First-principles data

indium trichloride [C2/m]
functional: rev-vdW-DF2
volume per atom: 26.5 Å³ per atom

Cd2Hg2Zn4Se5S3 [Pm]
functional: DFT (PBEsol)
volume per atom: 24.1 Å³ per atom

iron silicide Fe5Si3 [Cmmm]
functional: PET-OMat-S (machine-learned potential)
volume per atom: 10.6 Å³ per atom
lab value: Fe5Si3 (P63/mcm): volume = 11.58 Å³/atom (diffraction)

CrB-type LaGa
functional: PET-MAD-S 1.6 (machine-learned potential)
volume per atom: 27.8 Å³ per atom

Ca2Ir2Ga intermetallic [Immm]
functional: r2SCAN meta-GGA
volume per atom: 20.5 Å³ per atom

ordered ScTe0.125Se0.875 [C2/m]
functional: PET-MAD-S 1.6 (machine-learned potential)
volume per atom: 21.0 Å³ per atom

Ti3Co2Cu intermetallic [P-3m1]
functional: EAM (force field)
volume per atom: 14.3 Å³ per atom

zinc hafnium nitride ZnHfN2 [P3m1]
functional: r2SCAN+rVV10
volume per atom: 12.0 Å³ per atom